Computed values

Crystal	Symmetry	System	expt.	Theory	Remark	Result
orthorhombic GaNdSrO₄	Pna2₁, orthorhombic	-	-	hybrid DFT (HSE06)	4f levels left out	calculated direct band gap 5.44 eV
CdGa2O4	R-3m	(10-11) surface	-	DFT (r2SCAN)	-	ionization energy 5.9 eV
MgNi2Sn	Fm-3m	-	volume 14.17 Å³/atom (diffraction)	hybrid DFT (HSE06)	-	V/N 14 Å^3/atom
3R-WS2	R3m	neutral S vacancy, S-rich	-	r²SCAN+D4	-	formation energy E_f 3.2 eV
HP-bismuth(III) oxide	P31c, trigonal	(112̄0) facet	-	DFT (r2SCAN)	-	surface energy per unit area 0.5 J m-2
monoclinic ZrGaLaSrO₆	P2₁, monoclinic	-	-	HSEsol	-	calculated direct band gap 6.31 eV; calculated band gap including spin-orbit coupling 6.30 eV; mass density 6.45 g cm⁻³; formation energy with respect to competing phases 20 meV/atom
triclinic TcTa₇LaSr₁₅O₂₄N₈	P1, triclinic	-	-	DFT (r2SCAN)	-	mass density 6.70 g cm⁻³; formation energy with respect to competing phases 60 meV/atom; atomisation energy per atom 6.26 eV atom⁻¹
tetragonal Mo₁₆Ta₁₈RaAs₄	P4/mmm, tetragonal	-	-	r²SCAN+rVV10	-	mass density 12.69 g cm⁻³; formation energy with respect to competing phases 26 meV/atom; atomisation energy per atom 6.97 eV atom⁻¹; total density of states (TDOS) at EF 0.55 per eV per atom
monoclinic Ta₃BiSb₂O₁₂	C2/c, monoclinic	-	-	DFT (r2SCAN)	-	mass density 7.94 g cm⁻³; formation energy with respect to competing phases 3 meV/atom; atomisation energy per atom 6.02 eV atom⁻¹
tetragonal CoLaN	P4₂/mmc, tetragonal	-	-	DFT (r2SCAN)	-	bulk modulus B0 130 GPa
WZ aluminum arsenide	-	-	-	HSE06 with spin-orbit coupling where it matters, averaged at 300 K, over all directions	-	average hole effective mass (HSE06) 0.65 m₀
monoclinic BaRuS₂O₈	C2/m, monoclinic	-	-	HSEsol	-	V/N 14 Å^3/atom